First-principles data

SrNbO3 (P4/mbm) was studied in r2SCAN, where its average volume per atom equals 13.1 Å^3/atom. When SrNbO3 (Pnma) is measured, the volume is 13.07 Å³/atom (diffraction). Within r2SCAN+rVV10, KMnNpTe3 (P21/m) is found to have an E_f of -1.13 eV per atom. Within r2SCAN, Pd2Au (I4/mmm) is found to have a mean Bader basin volume V_Bader of Pd of 15.1 Å3 and a mean Bader basin volume V_Bader of Au of 17.0 Å3. RbPuRuO6 (Imma) was studied in r2SCAN+U, where its magnitude of ms(Pu) with SOC equals 2.01 Bohr magnetons, its magnitude of ms(Ru) with SOC equals 1.21 Bohr magnetons and its spin contribution to the total magnetic moment with SOC equals 1.92 μB per formula unit. Sc2CoIn (P4/mmm) was studied in r2SCAN, where its magnitude of e²qQ/h at the Co site equals 31.7 MHz, its highest NQR transition frequency for Co equals 6.78 MHz, its electric field gradient (EFG) Vzz at indium nuclei equals -7.08 ×10²¹ V/m², its In-site field-gradient asymmetry parameter equals 0.00, its magnitude of e²qQ/h at the In site equals 132 MHz and its highest NQR transition frequency for In equals 22.0 MHz. Y2CuZn (P4/mmm) was studied in r2SCAN, where its Y-4d N(EF) per eV per Y atom equals 0.89, its Cu-3d N(EF) per eV per Cu atom equals 0.12 and its Zn-3d N(EF) per eV per Zn atom equals 0.012. Within r2SCAN, Ca3Be2(HPO4)2(PO4)2·4H2O (P21/c) is found to have a ΔE(VB1–VB2) of 0.00 eV. Within r2SCAN, YPt7Sn2Ge2 (I4/mmm) is found to have a reflectance dip wavelength of 520 nm and a reflectivity at the bottom of the spectral dip of 52 %.